Computed values

Crystal & Symmetry & Case & Functional & Remark & Result & measured \\
\hline
Ca2BiTaO6 & I4/m & at 8 GPa & DFT (LDA) & - & cell volume per atom 12.9 Å3/atom & - \\
ordered Ge$_{1.5}$Si$_{1.5}$N$_4$ & C2 & -1% uniaxial strain along [100] & DFT-PBE & - & cell volume per atom 10.6 Å3/atom & - \\
ordered GaSe$_{0.5}$S$_{0.5}$ & P3m1 & P3m1 order with 0% unlike pairs & PBE+D3(BJ) & - & cell volume per atom 23.1 Å3/atom & - \\
B$_4$Al$_2$P$_5$As & Pmm2 & - & DFT-PBEsol & - & cell volume per atom 14.5 Å3/atom & - \\
GePb$_2$C$_3$ & C2/m & - & SCAN & - & mean density of states in a window of roughly ±0.4 eV centred on E$_F$ 0.330 states/eV per atom & - \\
W$_2$Ti & Cmmm & +0.75% biaxial strain in the (001) plane & MACE-MPA-0 (machine-learned potential) & - & E$_{strained}$ − E$_{unstrained}$ 2.056 meV per atom; average in-plane normal stress (+ tensile, − compressive) 2.686 GPa & - \\
ordered GeHf$_{0.5}$Ti$_{0.5}$O$_3$ & Fm-3m & - & AM05 & - & theoretical smallest direct gap 1.749 eV & - \\
ordered MnS$_{0.5}$Te$_{0.5}$ & P3m1 & - & MACE-MPA-0 (machine-learned potential) & without LO-TO splitting & highest Γ-point phonon frequency 185 cm-1 & - \\
chromium(III) bromide (CrBr$_3$) & - & 2D form, +1% biaxial strain in its plane & optB86b-vdW & - & largest atomic spin magnetic moment 2.968 μB; E$_{strained}$ − E$_{unstrained}$ 0.731 meV per atom; mean in-plane stress (σ$_{xx}$ + σ$_{yy}$)/2 (negative in compression) 0.426 N/m & - \\
AlAuI$_4$ & R-3m & at 2 GPa & PBE+D3(BJ) & - & cell length a 4.023 Å; c lattice constant 37.40 Å; calculated density 6.953 g/cm^3; average nearest-neighbor distance 2.870 Å; shortest center-to-vertex distance in the Al coordination polyhedron 2.849 Å; longest center-to-vertex distance in the Al coordination polyhedron 2.849 Å & - \\
ScGaAl2N4 & Cm & -4.5% uniaxial strain along [010], other dimensions held & DFT-PBEsol & - & harmonic average of the effective mass of holes over crystal directions 1.138 m_0; E$_{strained}$ − E$_{unstrained}$ 25.10 meV per atom; uniaxial tensile stress (negative in compression) -15.74 GPa & - \\
ordered GeS$_{0.5}$Se$_{0.5}$ & Pmn2$_1$ & - & revTPSS & - & harmonic average of the effective mass of holes over crystal directions 0.358 m_0 & - \\
LuLaS$_3$ & P3m1 & - & DFT-PBEsol & - & theoretical smallest direct gap 2.213 eV & - \\
titanium monocarbide (TiC) & P6$_3$/mmc & - & DFT-PBEsol & - & calculated density 4.206 g/cm^3; average nearest-neighbor distance 2.069 Å; cell length a 3.583 Å; c lattice constant 4.252 Å; average distance from the Ti site to its 4 nearest neighbors 2.083 Å & a = 3.06 Å (hexagonal martensite, deformation-induced martensite); TiC (face centered cubic, Fm-3m): density = 4.92 g/cm³ \\
Cu$_3$MgO$_4$ & P-43m & - & CHGNet 0.3.0 (machine-learned potential) & - & cell volume per atom 11.8 Å3/atom & - \\
ordered CdGe$_{0.5}$Si$_{0.5}$O$_3$ & R3 & - & DFT-r2SCAN & - & total (electronic + ionic) dielectric constant 12.1 & - \\
LiOH & P4/nmm & -1% biaxial strain in the (001) plane & PBE+D3(BJ) & - & cell length a 3.471 Å; c lattice constant 4.107 Å; calculated density 1.607 g/cm^3; average nearest-neighbor distance 1.292 Å; shortest center-to-vertex distance in the H coordination polyhedron 0.969 Å; longest center-to-vertex distance in the H coordination polyhedron 0.969 Å & unstrained LiOH (P4/nmm): a = 3.553, c = 4.348 Å (298 K, X-ray powder diffraction); unstrained LiOH (tetragonal, P4/nmm): density = 1.46 g/cm³ (298 K) \\
GeF2 & P212121 & +4.5% uniaxial strain along [001], other dimensions held & HSE06@PBE & - & theoretical smallest direct gap 5.570 eV & - \\
ordered GaTe$_{0.5}$S$_{0.5}$ & R-3m & - & DFT-PBEsol & - & Debye temperature from elastic constants 229.9 K & - \\
ordered GeS$_{0.2}$Te$_{0.8}$ & I4/mmm & - & DFT-r2SCAN & doubtful: it includes the strain energy of another functional's geometry & ΔH$_f$ 0.01 eV/atom & - \\
GaInO$_3$ & Cm & +1.5% uniaxial strain along [010] & PBE+D3(BJ) & - & theoretical smallest direct gap 1.322 eV & unstrained GaInO3 (β-Ga2O3 type, C2/m): band gap = 3.3 eV (approximate) \\
NbMoGe2Si2 & Pm & -0.75% biaxial strain in the (001) plane & DFT-r2SCAN & - & mean density of states in a window of roughly ±0.4 eV centred on E$_F$ 0.301 states/eV per atom; E$_{strained}$ − E$_{unstrained}$ 2.071 meV per atom; average in-plane normal stress (+ tensile, − compressive) -2.781 GPa & - \\
gallium(III) phosphide (GaP) & R-3m & at 4 GPa & MACE-MPA-0 (machine-learned potential) & - & cell volume per atom 19.8 Å3/atom & GaP (F-43m) at ambient pressure: volume = 20.24 Å³/atom (diffraction) \\
PdBi & Pm-3m & - & DFT-r2SCAN & - & calculated density 12.34 g/cm^3; average nearest-neighbor distance 3.021 Å; cell length a 3.489 Å; shortest Pd nearest-neighbor distance 3.021 Å & PdBi (sobolevskite, P63/mmc): density = 11.88 g/cm³ (X-ray density) \\